| Formula | Space group | Case | Theory | Remark | Result | experiment |
|---|---|---|---|---|---|---|
| NbPt3 | I4/mmm | - | MACE-MPA-0 (machine-learned potential) | - | compression modulus 274 GPa | - |
| In2S | Cmcm | - | PBEsol | - | E_f -0.31 eV per atom | - |
| CaPt2BiSb | P2_1/m | - | LDA | - | mean density of states in a window of roughly ±0.4 eV centred on E_F 0.466 states/eV per atom | - |
| Ca2La2Zn2Al | R3m | m/n superlattice, m = 4, n = 4 | HISS | - | mean atomic volume 29.6 Å^3/atom | - |
| Sc6Ru4FeCo | Pmmm | m/n superlattice, m = 1, n = 1 | PET-OMat-S (machine-learned potential) | - | E_f -0.40 eV per atom | - |
| Rh5Pb | Cmmm | - | PET-OMat-S (machine-learned potential) | - | E_f 0.08 eV per atom | - |
| Mg2Zn2Cd2S4TeSe | Cm | 1 + 1 superlattice | r²SCAN | - | Cd–neighbour distance averaged over the 4 closest atoms 2.590 angstrom; Zn–neighbour distance averaged over the 4 closest atoms 2.442 angstrom | - |
| rock-salt InP | Fm-3m | - | HSE12 | - | mean density of states in a window of roughly ±0.4 eV centred on E_F 0.366 states/eV per atom | - |
| Mn2Co4SiGe | P4/mmm | m/n superlattice, m = 1, n = 1 | r²SCAN | - | mean density of states in a window of roughly ±0.4 eV centred on E_F 0.331 states/eV per atom; spin polarisation of the electronic states near the Fermi level 73.92 %; highest spin magnetic moment among all atomic sites 3.283 Bohr magnetons; μ_orb of the most magnetic element 0.011 Bohr magnetons | - |
| Cs2Tl2NiPdSe4 | Pmn2_1 | m/n superlattice, m = 2, n = 2 | HSE06 | - | E_f -0.71 eV per atom | - |
| L12 MnNi3 | Pm-3m | - | LDA | - | net magnetization 1.00 Bohr magnetons per atom | saturation moment per atom = 1.1 μB (Cu3Au type, 0 K, ordered) |
| HfVSe4 | P-3m1 | 1 + 1 superlattice | sX-LDA | - | highest spin magnetic moment among all atomic sites 1.895 Bohr magnetons | - |
| Li2Au2Ni | Pmmn | m/n superlattice, m = 2, n = 2 | r²SCAN | doubtful | highest spin magnetic moment among all atomic sites 0.527 Bohr magnetons | - |
| TaV5 | P-3m1 | - | HSE06 | - | mean density of states in a window of roughly ±0.4 eV centred on E_F 1.199 states/eV per atom | - |
| TaNbMn2Ni4 | P4/mmm | 1 + 1 superlattice | r²SCAN | - | mass density 10.09 g/cm3; mean nearest-neighbour distance 2.606 angstrom; cell parameter a 3.685 angstrom; cell length c 7.497 angstrom; Ta–neighbour distance averaged over the 12 closest atoms 2.615 angstrom; Nb–neighbour distance averaged over the 12 closest atoms 2.627 angstrom | - |
| K2FeRuO6 | Fm-3m | m/n superlattice, m = 1, n = 1 | vdW-DF-C09 | - | mean density of states in a window of roughly ±0.4 eV centred on E_F 0.492 states/eV per atom; spin polarisation of the electronic states near the Fermi level 6.99 %; highest spin magnetic moment among all atomic sites 3.362 Bohr magnetons | - |
| Bi4Se2S | R-3m | - | HSE06+D3(BJ) | - | mean density of states in a window of roughly ±0.4 eV centred on E_F 0.104 states/eV per atom | - |
| Ti2MoCo | P4/mmm | - | HSE06 | - | calculated electronic band gap 0.00 eV | - |
| Mn2Ga2Se5 | - | nanosheet | HSE06 | not the ground state; doubtful | calculated electronic band gap 0.62 eV | - |
| Ba8PbGeP2 | P4/mmm | m/n superlattice, m = 1, n = 1 | HSE06 | - | C33 56.43 GPa; C44 7.57 GPa; Poisson's ratio (Voigt–Reuss–Hill average) 0.296; polycrystalline longitudinal sound velocity 2.969 km/s; transverse sound velocity v_t of the polycrystalline aggregate 1.598 km/s; Θ_D (elastic) 152.8 K | - |
| scandium monoselenide | P6_3/mmc | - | PET-MAD-S 1.6 (machine-learned potential) | - | E_f -1.84 eV per atom | - |
| PdGa | Pm-3m | - | rev-vdW-DF2 | - | compression modulus 140 GPa | - |
| Rh2SnSiS2 | P2_1 | m/n superlattice, m = 2, n = 2 | MACE-MPA-0 (machine-learned potential) | - | E_f -0.50 eV per atom | - |
| Ca2ZrSiO6 | P4/mmm | m/n superlattice, m = 1, n = 1 | vdW-DF3-opt1 | doubtful | hole effective mass (harmonic mean over directions) 1.249 m0 | - |
| TaSe2 | - | sheet, two layers, parallel, Se over a deeper Se | HSE06+D3(BJ) | - | calculated electronic band gap 0.00 eV | - |
| gold(II) fluoride | Immm | - | RPA@r2SCAN | - | E_f -0.67 eV per atom | - |
| ordered Sn0.5Si0.5O2 | I-4m2 | - | rigid-ion Morse (force field) | - | mean atomic volume 11.1 Å^3/atom | - |
| MgIr2CoC | P4/mmm | - | BLYP | - | mean density of states in a window of roughly ±0.4 eV centred on E_F 0.678 states/eV per atom; spin polarisation of the electronic states near the Fermi level -34.11 % | - |
| Ca2Sn2AsP | P4mm | - | PBEsol | - | mean density of states in a window of roughly ±0.4 eV centred on E_F 0.229 states/eV per atom; Hill shear modulus 27.80 GPa; Hill-averaged Young's modulus 70.02 GPa; C11 83.82 GPa; C12 53.74 GPa; C13 15.14 GPa | - |
| α-TiCr2 | - | - | r²SCAN | - | mean atomic volume 13.2 Å^3/atom | TiCr2 (P63/mmc): volume = 14.05 Å³/atom (diffraction) |
| HfZrTi2Ge2 | P4mm | 1 + 1 superlattice | PBEsol+DMFT | - | max. long-lived d moment (PM state) 0.298 Bohr magnetons; maximum instantaneous local moment of a d shell 1.659 Bohr magnetons; QP mass enhancement 1.244 | - |
| TaNiP | Pnma | - | MACE-MPA-0 (machine-learned potential) | - | mean atomic volume 13.0 Å^3/atom | - |